First-principles data

According to HSE06@PBE, ZnSiCl6 (space group R-3, #148) has a computed Eg of 3.39 eV.
According to HSE06 hybrid DFT, the AlScN2 (010) surface (space group Pmmn, #59) (thickness t = 4.4 Å) has a computed Eg of 2.77 eV.
According to PBE0@PBE, GeO2 (germanium dioxide) (space group R32, #155) has a computed Eg of 5.58 eV. When GeO2 (rutile, P42/mnm) is measured, the band gap is 4.68 eV (10 K, optical absorption).
According to WC, Mg2Cd2HgTe2Se3 (space group P1) has a computed Eg of 0.78 eV.
At the GGA-PBE level, NiAsSe3 (space group C2/m, #12) shows a computed Eg of 0.00 eV.
At the PBE0@PBE level, the HgBaO2 (11-20) surface (space group R-3m, #166) (thickness t = 6.3 Å) shows a computed Eg of 4.12 eV.
According to HSEsol, an ultrathin sheet of MoWSe4 (space group Pmma, #51) (3 monolayers) has a computed Eg of 1.46 eV. Measurements on Mo0.5W0.5Se2 (monolayer, P63/mmc) find an optical gap of 1.63 eV (monolayer, 12 K, photoluminescence).
At the HSE06@PBE level, ZnAlInSe4 (space group I-4) shows a computed Eg of 2.27 eV.
At the HSE06@PBE level, the Mg2AsI (11-20) surface (space group R3m, #160) (thickness t = 11.0 Å) shows a computed Eg of 1.96 eV.
At the HSE06@PBE level, the CdMgO2 (110) surface (space group P4/mmm, #123) (thickness t = 4.6 Å) shows a computed Eg of 1.77 eV.
At the GGA-PBE level, TiRu2IrO8 (space group P2/m) shows a computed Eg of 0.00 eV.
At the GGA-PBE level, the zinc blende copper(I) chloride (110) surface (space group F-43m, #216) (thickness t = 9.4 Å) shows a computed Eg of 1.33 eV. As measured, bulk CuCl (F-43m) has a band gap of 3.4 eV (4 K).
At the r2SCAN meta-GGA level, PbZrBa2O6 (space group P4/mmm, #123) shows a computed Eg of 0.87 eV.
According to HSE06 hybrid DFT, the Ge2SeTe (010) surface (space group Cm, #8) (thickness t = 10.1 Å) has a computed Eg of 1.17 eV.
At the HSE06@PBE level, an ultrathin sheet of BAs (boron arsenide) (space group P3m1, #156) (3 monolayers) shows a computed Eg of 1.01 eV. In the lab, bulk BAs (zincblende, F-43m) shows a band gap of 1.82 eV.
At the r2SCAN meta-GGA level, the full-Heusler Pd2LiGe (110) surface (thickness t = 8.5 Å) shows a computed Eg of 0.00 eV. Experimentally, bulk Pd2LiGe (Fm-3m) has a band gap of 0 eV (a metal, no gap).
At the GGA-PBEsol level, an ultrathin sheet of GaS (gallium(II) sulfide) shows a computed Eg of 2.34 eV.
At the PBE+D3(BJ) level, Ga3Te2Se (space group C2/m, #12) shows a computed Eg of 0.78 eV. When Ga3Te2Se (alloy, C2/m) is measured, the band gap is 1.78 eV (nanostructure, room-temperature photoluminescence).
At the HSE06 hybrid DFT level, InAlSc2N4 (space group Cmmm, #65) shows a computed Eg of 2.08 eV.
At the PBE0@PBE level, MoWSeS3 (space group P3m1, #156) shows a computed Eg of 1.86 eV.
At the revPBE+D3(BJ) level, InSe (indium monoselenide) (space group R3m, #160) shows a computed Eg of 0.39 eV. As measured, it has a band gap of 1.25 eV (γ, single crystal, 298 K, PL peak energy, exfoliated multilayer flake about 20 nm thick, photoluminescence).
At the HSE03 level, the cubic boron nitride (110) surface (thickness t = 9.0 Å) shows a computed Eg of 3.45 eV. When bulk BN (zincblende, F-43m) is measured, the band gap is 6.4 eV (300 K, indirect).
At the r2SCAN meta-GGA level, the (110) surface of NiRu (space group P4/mmm) (7.2 Å film) shows a computed Eg of 0.00 eV.
At the DFT-LDA level, a (10-10)-oriented surface of ZnO (zinc oxide) (thickness t = 5.7 Å) shows a computed Eg of 1.29 eV. Experiment gives bulk ZnO (wurtzite, P63mc) a band gap of 3.37 eV (bulk).